Calculations on Ge1 Sb2 Se4 in R3m with rev-vdW-DF2 (remark: without LO-TO splitting) yield a highest zone-center phonon of 205 cm⁻¹.
Calculations on Ba1 Hf1 La2 O6 in P2_1/c with SevenNet-l3i5+D3(BJ) (machine-learned potential) (remark: without LO-TO splitting) yield a highest zone-center phonon of 642 cm⁻¹.
Calculations on Ca1 Mg1 O4 in P2_1/c with MACE-MPA-0 (machine-learned potential) (remark: without LO-TO splitting) yield a highest zone-center phonon of 811 cm⁻¹.
With MACE-MPA-0 (machine-learned potential), we obtain for Cs2O6BrCl in Cm (remark: without LO-TO splitting) a highest zone-center phonon of 921 cm⁻¹.
Calculations on Fe2 Mn1 Ni3 in Pmmm with MEAM (force field) (remark: without LO-TO splitting) yield a highest zone-center phonon of 267 cm⁻¹.
Calculations on Hf1 Pt1 S2 Se2 in Pm with MACE-MPA-0+D3(BJ) (machine-learned potential) (remark: without LO-TO splitting) yield a highest zone-center phonon of 314 cm⁻¹.
With PBE, we obtain for Ag2 Br1 Cl4 Cu3 in R3m (remark: without LO-TO splitting) a highest zone-center phonon of 244 cm⁻¹.
Calculations on HfWN2 in P-3m1 with SevenNet-0 (machine-learned potential) (remark: without LO-TO splitting) yield a highest zone-center phonon of 653 cm⁻¹.
Calculations on Mn1 P4 Rh1 in P2/m with MACE-MPA-0 (machine-learned potential) (remark: without LO-TO splitting) yield a highest zone-center phonon of 396 cm⁻¹.
With MACE-MPA-0+D3(BJ) (machine-learned potential), we obtain for ordered Sb2Se1.5Te1.5 in P-1 (remark: without LO-TO splitting) a highest zone-center phonon of 185 cm⁻¹.
With MACE-MPA-0+D3(BJ) (machine-learned potential), we obtain for ordered GaTe0.25Se0.25S0.5 in Cm (remark: without LO-TO splitting) a highest zone-center phonon of 303 cm⁻¹.
Calculations on ordered NiGe0.5Si0.5 in Pmc2_1 with PET-OMat-S (machine-learned potential) (remark: without LO-TO splitting) yield a highest zone-center phonon of 363 cm⁻¹.
Calculations on Ga3 Ge4 Te4 Tl1 in Cm with PET-OMat-S+D3(BJ) (machine-learned potential) (remark: without LO-TO splitting) yield a highest zone-center phonon of 276 cm⁻¹.
Calculations on HgZn2Se3 in Imm2 with PET-OMAD-S (machine-learned potential) (remark: without LO-TO splitting) yield a highest zone-center phonon of 221 cm⁻¹.
Calculations on Ba1 Cu1 O3 Sr1 in Imm2 with SevenNet-l3i5 (machine-learned potential) (remark: without LO-TO splitting) yield a highest zone-center phonon of 481 cm⁻¹.
With MACE-MPA-0 (machine-learned potential), we obtain for Mn1 W3 in R-3m (remark: without LO-TO splitting) a highest zone-center phonon of 213 cm⁻¹.
As measured, MgGeO3 (R-3) has a highest zone-centre phonon of 722 cm⁻¹ (powder, Raman and infrared spectroscopy). With rigid-ion Morse (force field), we obtain for magnesium metagermanate in C2/m (remark: without LO-TO splitting) a highest zone-center phonon of 886 cm⁻¹.
With SevenNet-0 (machine-learned potential), we obtain for ordered Sc0.4In0.4Al0.2N in Imm2 (remark: without LO-TO splitting) a highest zone-center phonon of 578 cm⁻¹.
As measured, YNbO4 (M fergusonite (monoclinic), C2/c) has a highest zone-centre phonon of 815 cm⁻¹ (powder, Raman-active modes only, Raman spectroscopy). With PBEsol, we obtain for YNbO4 in P2/c (remark: without LO-TO splitting) a highest zone-center phonon of 795 cm⁻¹.
Calculations on Co1 Ge1 Ru1 Zn1 in F-43m with PBEsol (remark: without LO-TO splitting) yield a highest zone-center phonon of 243 cm⁻¹.
Calculations on Ga2 In1 O6 Sc1 in P-3m1 with PBEsol (remark: without LO-TO splitting) yield a highest zone-center phonon of 664 cm⁻¹.
With PET-OMat-S+D3(BJ) (machine-learned potential), we obtain for ordered BiSbSe0.5Te2.5 in Pm (remark: without LO-TO splitting) a highest zone-center phonon of 165 cm⁻¹.
With PBEsol, we obtain for I1 Mg1 Sc1 Se2 in I-4m2 (remark: without LO-TO splitting) a highest zone-center phonon of 295 cm⁻¹.
With MACE-MPA-0+D3(BJ) (machine-learned potential), we obtain for O4 Sn3 Zn1 in Pmm2 (remark: without LO-TO splitting) a highest zone-center phonon of 530 cm⁻¹.
Calculations on Ag1 Co1 in P-6m2 with SevenNet-l3i5 (machine-learned potential) (remark: without LO-TO splitting) yield a highest zone-center phonon of 238 cm⁻¹.
Calculations on Fe3 Mn2 in C2/m with MEAM (force field) (remark: without LO-TO splitting) yield a highest zone-center phonon of 237 cm⁻¹.
With PET-OMAD-S (machine-learned potential), we obtain for Mo1 N2 Ta1 in P3m1 (remark: without LO-TO splitting) a highest zone-center phonon of 686 cm⁻¹.
Calculations on InGaS3 in R3c with SevenNet-l3i5+D3(BJ) (machine-learned potential) (remark: without LO-TO splitting) yield a highest zone-center phonon of 342 cm⁻¹.
With MACE-MPA-0 (machine-learned potential), we obtain for Co6 Fe1 in R-3m (remark: without LO-TO splitting) a highest zone-center phonon of 233 cm⁻¹.
With PET-MAD-S 1.6 (machine-learned potential), we obtain for ordered Ta0.5Nb0.5As0.5P0.5 in Imm2 (remark: without LO-TO splitting) a highest zone-center phonon of 356 cm⁻¹.
Calculations on TiIrSi2 in P21/m with PET-OMat-S (machine-learned potential) (remark: without LO-TO splitting) yield a highest zone-center phonon of 419 cm⁻¹.
With PBEsol, we obtain for ordered Sn0.5Ge0.5Se0.5Te0.5 in R3m (remark: without LO-TO splitting) a highest zone-center phonon of 165 cm⁻¹.